DFT results

Ag1 Al1 Cd2 Se4 (No. 38)
functional: r2SCAN meta-GGA
volume: 27.1 Å³ per atom

H1 La1 S1 (No. 187)
functional: SCAN+rVV10
volume: 18.2 Å³ per atom

Br6 Cs3 Sb1 (No. 225)
functional: r2SCAN meta-GGA
volume: 46.7 Å³ per atom

Be2 Hg2 Mg1 S5 (No. 119)
functional: r2SCAN meta-GGA
volume: 20.2 Å³ per atom

C54 titanium digermanide, +3% [100] uniaxial strain
functional: DFT (PBEsol)
volume: 15.8 Å³ per atom
expt.: unstrained TiGe2 (Fddd): volume = 15.97 Å³/atom (diffraction)

Ni1 Ru2 (No. 63)
functional: r2SCAN meta-GGA
volume: 12.6 Å³ per atom

Ga1 Ni1 Ta1 (No. 189), (0001) in-plane biaxial strain of -1%
functional: r2SCAN meta-GGA
volume: 14.0 Å³ per atom

Al1 Bi3 Ni12 (No. 123)
functional: HSEsol
volume: 12.4 Å³ per atom

Hf4Fe3Co (Pmmm)
functional: DFT-LDA
remark: doubtful
volume: 14.4 Å³ per atom

ordered Mg₀.₅Hg₀.₂₅Zn₀.₂₅S (No. 160)
functional: MACE-MPA-0 (machine-learned potential)
volume: 23.4 Å³ per atom

Ga1 Pt6 Ta1 (No. 123)
functional: DFT (PBEsol)
volume: 15.1 Å³ per atom

indium niobate (No. 2)
functional: HSE06 hybrid DFT
volume: 11.5 Å³ per atom
expt.: InNbO4 (P2/c): volume = 11.96 Å³/atom (diffraction)

Co1 Mo15 (No. 221), +0.75% [111] uniaxial strain
functional: DFT (PBEsol)
volume: 15.1 Å³ per atom

Si13C (Imm2), at 15 GPa
functional: MEAM (force field)
volume: 16.6 Å³ per atom

Ag1 Ba2 Pd3 Zn4 (No. 21)
functional: HSE06 hybrid DFT
volume: 22.2 Å³ per atom

Nb1 Ni5 Pd3 (No. 44)
functional: MACE-MPA-0 (machine-learned potential)
volume: 13.2 Å³ per atom

Co5 Mo2 Rh1 (No. 38)
functional: DFT (PBEsol)
volume: 11.6 Å³ per atom

Nb1 Pd3 Zn2 (No. 123)
functional: PET-OMat-S (machine-learned potential)
volume: 15.1 Å³ per atom

Mo4 Nb1 Ni1 (No. 65)
functional: DFT (PBEsol)
volume: 15.0 Å³ per atom

C6H4FNO2 (P-1), at 1.5 GPa
functional: r2SCAN+D3(BJ)-ATM
volume: 9.2 Å³ per atom

chromium(III) oxide (No. 71), all spins aligned parallel
functional: WC
volume: 10.2 Å³ per atom
expt.: Cr2O3 (R-3c): volume = 9.64 Å³/atom (298 K, diffraction)

In1 Te2 (No. 164), (101̄0) in-plane biaxial strain of -1%
functional: r2SCAN meta-GGA
volume: 30.3 Å³ per atom

ordered KZr₀.₅Ti₀.₅O₃ (No. 8), -0.8% [100] uniaxial strain
functional: r2SCAN meta-GGA
volume: 13.3 Å³ per atom

Cu2 Ga1 Sc2 (No. 127), +1.2% [110] uniaxial strain
functional: PET-OMat-S (machine-learned potential)
volume: 17.1 Å³ per atom